Computed values

Ti3Zn2Si (space group P4/mmm) was studied in HSE06, where its cell volume per atom equals 15.0 Å3/atom.
BiGaO3 (space group R-3) was studied in DD-r²SCANH, where its theoretical minimum vertical band gap equals 5.051 eV.
K2Na3H5 (space group #12) was studied in HSE06, where its theoretical minimum vertical band gap equals 4.447 eV, its directionally averaged hole effective mass (harmonic mean) equals 2.010 mₑ, its VRH shear modulus G equals 13.92 GPa, its E_VRH equals 33.37 GPa, its ν_VRH equals 0.198 and its polycrystalline longitudinal elastic wave velocity vl equals 5.055 km/s.
Within MACE-MPA-0 (machine-learned potential), MgSnPAs (space group #160) is found to have a formation enthalpy of -0.31 eV atom⁻¹.
Within DSH, SrPbSO6 (space group P312) is found to have a theoretical energy gap of 4.46 eV.
Within HSE06, LaAuGa2 (space group #166) is found to have a c13 of 47.45 GPa, a c33 of 96.89 GPa, a c44 of 48.00 GPa, a ν_VRH of 0.281, a polycrystalline longitudinal elastic wave velocity vl of 3.876 km/s and a transverse wave speed cT in a polycrystalline solid of 2.139 km/s.
Within MACE-MPA-0+D3(BJ) (machine-learned potential), Mg3Y2O6 (space group #160) is found to have a c44 of 46.50 GPa, a ν_VRH of 0.311, a polycrystalline longitudinal elastic wave velocity vl of 6.429 km/s, a transverse wave speed cT in a polycrystalline solid of 3.370 km/s and an elastic-constant Debye temperature TD of 468.0 K.
Within r2SCAN, Rh2PdSi2 (space group #127) is found to have a cell volume per atom of 13.4 Å3/atom.
Within WC, MnBeZn2O4 (space group I-42m) (on the lattice of MgBeZn2O4) is found to have a maximum atom-resolved spin moment of 3.829 μ_B.
Within r²SCAN+SOC, V2MoRu (space group #123) is found to have a formation enthalpy of -0.31 eV atom⁻¹.
Within HSE06, In5GaP4Sb2 (space group #21) (-0.5% uniaxial strain along [010]) is found to have a cell volume per atom of 27.5 Å3/atom.
Within r2SCAN, CuBiS2 (space group I-42d) (remark: without LO-TO splitting) is found to have an ω_max(Γ) of 273 cm^-1.
Within PBEsol, AgS2 (space group #9) is found to have an average S nearest-neighbor distance of 2.069 Å.
TiMo2Pt (space group #40) was studied in OFR2, where its theoretical energy gap equals 0.00 eV.
Within GFN1-xTB (tight binding), rock-salt TiC (+1.5% uniaxial strain along [001]) is found to have a cell volume per atom of 9.9 Å3/atom. In experiments on unstrained TiC (Fm-3m), the volume is 10.13 Å³/atom (diffraction).
Within PBEsol, SnGe3 (space group R-3m) (+3% uniaxial strain along [11-20], other dimensions held) (remark: without LO-TO splitting) is found to have an ω_max(Γ) of 256 cm^-1.
HfNiRhIn (space group #216) was studied in HISS, where its theoretical energy gap equals 0.00 eV.
Within PET-OMat-S (machine-learned potential), GaAlSTeSe (space group #1) is found to have a cell volume per atom of 27.7 Å3/atom.
PdAu2Zn2 (space group #166) was studied in PBEsol, where its density of states N(E) averaged over approximately EF ± 0.2 eV equals 0.220 states/eV per atom, its VRH shear modulus G equals 40.20 GPa, its E_VRH equals 110.9 GPa, its c11 equals 247.1 GPa, its c12 equals 136.9 GPa and its c13 equals 113.0 GPa.
Within LDA, YHBrI (space group #186) (at 1 GPa) is found to have a frequency of the lowest Γ-point optical mode (negative values denote imaginary frequencies) of 27.07 cm^-1.
Within DD-r²SCANH, PbB2GeO6 (space group #148) is found to have a theoretical minimum vertical band gap of 7.256 eV.
Within PET-OMat-S (machine-learned potential), AgZnInSe3 (space group Cm) is found to have a bulk modulus B of 47 GPa.
Within PBEsol, gamma-Si3N4 (space group Fd-3m) is found to have a frequency of the lowest Γ-point optical mode (negative values denote imaginary frequencies) of 309.1 cm^-1.
vacancy-ordered double perovskite Rb2SnCl6 (space group Fm-3m) was studied in r2SCAN, where its static dielectric constant ε0 equals 6.4.